Simulation summary

compound; space group; system; measured; functional; mean atomic volume [Å^3/atom]
RbNaHgF6; P312; -; -; SevenNet-0 (machine-learned potential); 20.9
tetragonal hafnium oxide; -; pressure: 7.5 GPa; HfO2 (P21/c) at ambient pressure: volume = 11.53 Å³/atom (diffraction); r2SCAN; 10.6